{"compound": "Na2Fe3O6", "space_group": "P-1", "method": "r2SCAN", "formation energy per atom [eV per atom]": -1.66}
{"compound": "CdBe3Te4", "space_group": "I-42m", "method": "PBE", "cell volume per atom [Å^3/atom]": 25.6}
{"compound": "NaBa11Nd6Zn36", "space_group": "Imm2", "method": "r2SCAN", "ρ [g/cc]": 5.83, "E_hull (compound itself excluded from the hull) [meV per atom]": 20, "DOS at the Fermi level [per eV per atom]": 0.68}
{"compound": "bismuth telluroiodide", "space_group": "P3m1", "system": "gap: HSE06, wavelength: 589, thickness: 500", "method": "an independent-particle absorption spectrum with spin-orbit coupling (PBE, with HSE06's shift)", "calculated blueshift of the optical absorption onset from the electronic band gap, spin–orbit effects included [eV]": 0.00, "polarization-dependent absorption edge shift including spin-orbit effects [eV]": 0.43, "absorption coefficient at 589 nm with SOC [per μm]": 31.06, "solar cell efficiency limit η_max at 500 nm absorber thickness including spin-orbit interaction [%]": 23.2, "real part of the complex refractive index at 589 nm including spin-orbit effects": 4.42, "optical birefringence at λ = 589 nm with spin-orbit interaction": 0.021}
{"compound": "lautite (CuAsS)", "space_group": "Pnma", "method": "r2SCAN", "net magnetization [μB/atom]": 0.00}
{"compound": "Sr4NiGe3O12", "space_group": "C2/m", "system": "no spin", "method": "r2SCAN", "formation energy per atom [eV per atom]": -2.33}
{"compound": "L12 YPt3", "space_group": "Pm-3m", "system": "compare: elements", "method": "PBEsol", "V_PBEsol [Å^3/atom]": 16.76, "PBEsol formation energy [eV per atom]": -0.991, "expt.": "volume = 16.84 Å³/atom (diffraction), formation enthalpy = -347.6 kJ/mol (direct synthesis calorimetry)"}
{"compound": "TaVRu2", "space_group": "Fm-3m", "method": "PBE", "cell volume per atom [Å^3/atom]": 14.9}
{"compound": "iron oxybromide", "space_group": "I212121", "method": "PBE", "cell volume per atom [Å^3/atom]": 29.1}
{"compound": "hexagonal Laves phase HfFe2", "method": "r2SCAN", "maximum atomic magnetic moment μ_max [Bohr magnetons]": 2.56, "saturation magnetic polarisation J_s [T]": 0.98, "magnitude of the spin polarization at the Fermi level [%]": 15, "energy gain of the FM state over the most stable alternative spin configuration [meV per magnetic atom]": 94, "expt.": "HfFe2 (Fd-3m): saturation moment per atom = 1.12 μB (4.2 K, saturation magnetization)"}
{"compound": "Pt2Mo-type MoNi2", "space_group": "Immm", "method": "r2SCAN", "formation energy per atom [eV per atom]": -0.04}
{"compound": "rubidium carbonate", "space_group": "C2/c", "method": "PBE", "net magnetization [μB/atom]": 0.00}